{"compound": "GeTe2", "space_group": "P21/c", "method": "HSE06", "calculated least direct gap [eV]": 0.90}
{"compound": "RbInTe2", "space_group": "I4/mcm", "method": "HSE06", "calculated least direct gap [eV]": 2.16}
{"compound": "monoclinic MgZn₂As₂O₈", "space_group": "#14", "method": "HSE06", "calculated least direct gap [eV]": 5.05, "calculated band gap with spin-orbit coupling [eV]": 4.93, "density [g/cm³]": 4.13, "energy above competing phases [meV/atom]": -5}
{"compound": "FeHfI6", "space_group": "P-31c", "method": "HSE06", "calculated least direct gap [eV]": 2.86}
{"compound": "ZnAuF5", "space_group": "P-1", "method": "HSE06", "calculated least direct gap [eV]": 4.15}
{"compound": "cubic ScLa₃O₆", "space_group": "#206", "method": "HSE06", "calculated least direct gap [eV]": 4.21, "calculated band gap with spin-orbit coupling [eV]": 3.96, "density [g/cm³]": 5.60, "energy above competing phases [meV/atom]": 108}
{"compound": "monoclinic BiSb₃Se₆", "space_group": "#11", "method": "HSE06", "calculated least direct gap [eV]": 1.08}
{"compound": "monoclinic ZnCu₂SiSe₂S₂", "space_group": "#5", "method": "HSE06", "calculated least direct gap [eV]": 2.45, "calculated band gap with spin-orbit coupling [eV]": 2.41, "density [g/cm³]": 4.62, "energy above competing phases [meV/atom]": 8}
{"compound": "3R-ZrCl2", "space_group": "R3m", "method": "HSE06+D3", "calculated least direct gap [eV]": 2.09, "density [g/cm³]": 4.41, "energy above competing phases [meV/atom]": -111}
{"compound": "tetragonal Cu₂S", "space_group": "#96", "method": "HSE06", "calculated least direct gap [eV]": 1.89, "experiment": "Cu2S (monoclinic low chalcocite, P21/c): smallest direct gap = 1.47 eV (nanostructure, film, UV-visible reflectance)"}
{"compound": "monoclinic K₂GeTe₄", "space_group": "#14", "method": "HSE06", "calculated least direct gap [eV]": 1.97, "density [g/cm³]": 3.97, "energy above competing phases [meV/atom]": -7, "experiment": "K2GeTe4 (monoclinic): density = 4.19 g/cm³ (X-ray density from lattice parameters)"}
{"compound": "monoclinic W₂CuYO₈", "space_group": "#13", "method": "HSE06", "calculated least direct gap [eV]": 2.30}
{"compound": "monoclinic Gd₂O₃", "method": "HSE06", "calculated least direct gap [eV]": 5.29, "calculated band gap with spin-orbit coupling [eV]": 5.27, "experiment": "optical gap = 5.1 eV (roughly, at an unstated temperature, by electron energy-loss spectroscopy, on a thinned polycrystal)"}
{"compound": "monoclinic Zn₂Te₃O₈", "space_group": "#15", "method": "PBE0", "calculated least direct gap [eV]": 5.57, "density [g/cm³]": 5.42, "energy above competing phases [meV/atom]": -11}
{"compound": "orthorhombic CrPb₃O₆", "space_group": "#36", "method": "PBEsol", "calculated least direct gap [eV]": 1.35, "calculated band gap with spin-orbit coupling [eV]": 1.32}
{"compound": "triclinic Mn₃Li₂Si₂O₈", "space_group": "#1", "method": "r²SCAN+U", "calculated least direct gap [eV]": 2.94}
{"compound": "tetragonal ZnCu₂Sr₂O₂S₂", "space_group": "#139", "method": "HSEsol", "calculated least direct gap [eV]": 2.50, "density [g/cm³]": 5.60, "energy above competing phases [meV/atom]": 34}
{"compound": "defect chalcopyrite Ga₂CdSe₄", "method": "r2SCAN", "calculated least direct gap [eV]": 1.95, "experiment": "smallest direct gap = 2.41 eV (optical absorption)"}
{"compound": "orthorhombic MoMg₃N₄", "space_group": "#31", "method": "HSE06", "calculated least direct gap [eV]": 4.41, "calculated band gap with spin-orbit coupling [eV]": 4.32, "density [g/cm³]": 3.67, "energy above competing phases [meV/atom]": -42}
{"compound": "Lu4Zr3O12", "space_group": "P-1", "method": "r2SCAN", "calculated least direct gap [eV]": 4.66}
{"compound": "monoclinic CdSb₄O₉", "space_group": "#13", "method": "HSE06", "calculated least direct gap [eV]": 3.53}
{"compound": "Nd3TaO7", "space_group": "Cmcm", "method": "HSE06", "remark": "4f levels left out", "calculated least direct gap [eV]": 5.07}
{"compound": "Hf3SnO8", "space_group": "P1", "method": "HSE06", "calculated least direct gap [eV]": 5.38}
{"compound": "Cd2PCl2", "space_group": "P21/c", "method": "HSE06", "calculated least direct gap [eV]": 2.43}